Calculated properties

Formula & Space group & System & Method & Result & observed \\
\hline
Au$_2$BaS$_4$Sn & C222$_1$ & indium replacing tin ($\mathrm{In_{Sn}}$), 1 in 4 & HSE & calculated maximum bandgap in the neighbourhood of the Fermi energy 1.534 eV; calculated ε(lowest unoccupied) − ε(highest occupied) 0.000 eV & - \\
In3GaP3As & Amm2 & Hg substituting for Ga, 1 in 4 & HSE & calculated maximum bandgap in the neighbourhood of the Fermi energy 0.875 eV; calculated ε(lowest unoccupied) − ε(highest occupied) 0.000 eV & - \\
ilmenite zinc metastannate & - & lead replacing zinc ($\mathrm{Pb_{Zn}}$), 1 in 8 & r2SCANh & calculated maximum bandgap in the neighbourhood of the Fermi energy 2.010 eV; calculated ε(lowest unoccupied) − ε(highest occupied) 2.010 eV & undoped ZnSnO3 (R-3): optical gap = 3.7 eV (at an unstated temperature, by optical absorption) \\
In3Ga2P4As & Cm & - & B3LYP & calculated maximum bandgap in the neighbourhood of the Fermi energy 1.819 eV; calculated ε(lowest unoccupied) − ε(highest occupied) 1.819 eV & - \\
Bi$_4$Sb$_2$SeTe$_8$ & P3m1 & - & DSH & calculated maximum bandgap in the neighbourhood of the Fermi energy 0.503 eV; calculated ε(lowest unoccupied) − ε(highest occupied) 0.503 eV & - \\
rock-salt calcium oxide & Fm-3m & ruthenium replacing calcium ($\mathrm{Ru_{Ca}}$), 1 in 16 & GW (G0W0 from r2SCAN) & calculated maximum bandgap in the neighbourhood of the Fermi energy 3.596 eV; calculated ε(lowest unoccupied) − ε(highest occupied) 3.596 eV & undoped CaO (NaCl type, Fm-3m): band gap = 7.0 eV (approximate value) \\
Cd5Zn3Se2Te6 & R3m & neutral Zn vacancy (next to 3 Se and 1 Te), 48-atom cell & GGA-PBEsol & calculated maximum bandgap in the neighbourhood of the Fermi energy 0.588 eV; calculated ε(lowest unoccupied) − ε(highest occupied) 0.000 eV & - \\
cubic BAs & F-43m & - & HSE & calculated maximum bandgap in the neighbourhood of the Fermi energy 1.859 eV; calculated ε(lowest unoccupied) − ε(highest occupied) 1.859 eV & band gap = 1.82 eV (cubic (zinc blende), single crystal, 300 K, UV-visible absorption) \\
stannite copper cadmium tin sulfide & - & - & optB86b-vdW & calculated maximum bandgap in the neighbourhood of the Fermi energy 0.463 eV; calculated ε(lowest unoccupied) − ε(highest occupied) 0.000 eV & band gap = 1.41 eV \\
HfS$_3$Se$_3$Zr$_2$ & - & nanosheet & HSE & calculated maximum bandgap in the neighbourhood of the Fermi energy 1.589 eV; calculated ε(lowest unoccupied) − ε(highest occupied) 1.589 eV & - \\
Cd$_2$GaLiSe$_4$ & I-4 & zinc replacing lithium ($\mathrm{Zn_{Li}}$), 1 in 4 & r2SCAN+rVV10 & calculated maximum bandgap in the neighbourhood of the Fermi energy 1.514 eV; calculated ε(lowest unoccupied) − ε(highest occupied) 0.000 eV & - \\
NiSe2V2O10 & P-1 & neutral Se vacancy, 30-atom cell & HSE & calculated maximum bandgap in the neighbourhood of the Fermi energy 1.327 eV; calculated ε(lowest unoccupied) − ε(highest occupied) 1.327 eV; total spin moment per cell 2 Bohr magnetons; largest single-site spin moment (m$_{max}$) 1.482 Bohr magnetons & - \\